DFT results

| Crystal | Space group | System | expt. | Method | Remark | Result |
|---|---|---|---|---|---|---|
| N3Ti2Zr | P-3m1, No. 164 | (10-10) plane strained biaxially by +3%, remaining dimensions unchanged | - | GGA-PBEsol | - | mean distance to the nearest neighbour 2.167 Å; shortest distance from N to its first shell of neighbours 2.147 Å; longest distance from N to its first shell of neighbours 2.289 Å |
| Ba2ZrTiO6 | P4/mmm | +2.4% uniaxial strain along [110] | - | GGA-PBE | - | calculated smallest direct gap 1.907 eV |
| Co3Ni3Pt2 | P-4m2, No. 115 | (001) biaxial strain, ε = +1% | - | CHGNet 0.3.0 (machine-learned potential) | - | volume 12.2 Å³ per atom |
| Au2IrPt | P-6m2, No. 187 | - | - | MACE-MPA-0 (machine-learned potential) | - | elastic constant C44 16.97 GPa; Poisson's ratio (Hill average) 0.400; longitudinal speed of sound in a polycrystal 3.554 km/s; transverse speed of sound in a polycrystal 1.454 km/s; elastic Debye temperature 192.8 K |
| BeGeP2 | I-42d, No. 122 | uniaxially strained by +3% along [001] | - | GW (G0W0@PBE) | - | calculated smallest direct gap 1.941 eV |
| Mg3ZnO4 | Cmmm | +1.2% biaxial strain in the (001) plane | - | GGA-PBEsol | - | lattice constant a 6.042 Å; lattice constant b 8.552 Å; lattice constant c 2.974 Å; density 4.372 g/cm³; mean distance to the nearest neighbour 2.112 Å; shortest distance from Mg to its first shell of neighbours 2.100 Å |
| AlCu2O4Sc | P-3m1, No. 164 | - | - | MACE-MPA-0 (machine-learned potential) | - | shear modulus (Hill average) 49.47 GPa; Young's modulus (Hill average) 132.3 GPa; elastic constant C11 196.4 GPa; elastic constant C12 74.97 GPa; elastic constant C13 87.51 GPa; elastic constant C33 387.3 GPa |
| As7Ga5In2 | P1, No. 1 | (100) biaxial strain, ε = +2.4% | - | PET-MAD-S 1.6 (machine-learned potential) | - | volume 25.2 Å³ per atom |
| AlN6Sc5 | P31m, No. 157 | cell parameters taken from Ga5AlN6 | - | GGA-PBE | - | electron effective mass 1.02 electron masses |
| BrClCs2I4Sn | I4mm, No. 107 | (001) biaxial strain, ε = -1.5% | - | GGA-PBEsol | - | energy relative to the unstrained cell 1.220 meV/atom; mean in-plane stress, positive in tension -0.323 GPa |
| spinel zinc manganite | - | - | - | PBE+U | not the ground state | magnetic moment 1.14 μB per atom |
| CaCrF4 | I4/mcm, No. 140 | FM ordering | - | r²SCAN | - | largest spin moment on one atom 3.734 μB |
| PtSi4 | P4/nbm | -1.5% uniaxial strain along [100] | - | GGA-PBE | - | volume 15.2 Å³ per atom |
| AsIO2Th2 | P4mm, No. 99 | - | - | GGA-PBEsol | - | bulk modulus 43 GPa |
| ordered Ga0.25Al0.75N | P-4m2, No. 115 | - | Ga0.25Al0.75N (alloy, wurtzite, P63mc): band gap 5.25 eV (film, 300 K, deep-UV photoluminescence) | HSE06@PBE | - | calculated band gap 4.52 eV |
| Au2ClI5Rb2 | Cm, No. 8 | (100) biaxial strain, ε = -1% | - | GGA-PBEsol | doubtful | hole mass (harmonic mean over directions) 0.209 m_e |
| FeO2TaTe2 | P2/m, No. 10 | - | - | GGA-PBEsol | - | formation energy -1.04 eV per atom |
| Dy4FeGe6Zn4 | Cmc2_1, No. 36 | - | - | GGA-PBE | - | lattice constant a 4.214 Å; lattice constant b 18.57 Å; lattice constant c 15.27 Å |
| B3C3Ce | R3m, No. 160 | (0001) biaxial strain, ε = -1.5% | - | CHGNet 0.3.0 (machine-learned potential) | doubtful: it relaxed to a cell whose proportions differ from the given one's by over 8% | volume 9.4 Å³ per atom |
| Mg2SnSiN4 | C2 | at 12 GPa | - | HSE06@PBE | - | calculated band gap 3.86 eV |
| MoSe4Zr | P-6m2, No. 187 | (0001) biaxial strain, ε = -1% | - | GFN1-xTB (tight binding) | doubtful: it relaxed to a cell whose proportions differ from the given one's by over 8% | volume 21.6 Å³ per atom |
| CuHgI4Li | P222, No. 16 | - | - | GGA-PBEsol | - | lowest optical phonon at the zone centre (negative if imaginary) 31.92 cm⁻¹ |
| cubic cadmium sulfide | F-43m, No. 216 | - | band gap 2.4 eV (zincblende, 300 K, direct) | GGA-PBE | - | calculated smallest direct gap 1.097 eV |
| CuMn2S4Sc | P4/mmm, No. 123 | external pressure of 2 GPa | - | GGA-PBE | - | calculated band gap 0.00 eV |